According to PBEsol, ordered Hf₀.₂₅Zr₀.₇₅C (P4/mmm) (biaxial ε∥ = -1%, (001) plane) has a volume of 12.4 Å³/atom.
At the PBEsol level, Pd₃Ni₃GeSi₂ (P6̄) shows a volume of 12.6 Å³/atom.
According to PBEsol, AuBiS2 (P3m1) has a volume of 26.0 Å³/atom.
Experimentally, TiC (Fm-3m) has a volume of 10.13 Å³/atom (diffraction). According to SCAN, cubic titanium carbide has a volume of 10.1 Å³/atom.